ordered Sc0.5In0.5N (space group P4/mmm) by DFT-LDA => mean atomic volume 11.6 Å3/atom
AlCu (space group R-3m) by rVV10 => mean atomic volume 13.8 Å3/atom [measured: AlCu (C2/m): volume 14.03 Å³/atom (diffraction)]
Mg14CuMnO16 (space group P4/mmm), -0.8% biaxial strain in the (001) plane by MACE-MPA-0 (machine-learned potential) => mean atomic volume 9.7 Å3/atom
HfAl2BaO6 (space group P4/mmm), pressurized to 7.5 GPa by CHGNet 0.3.0 (machine-learned potential) => mean atomic volume 10.3 Å3/atom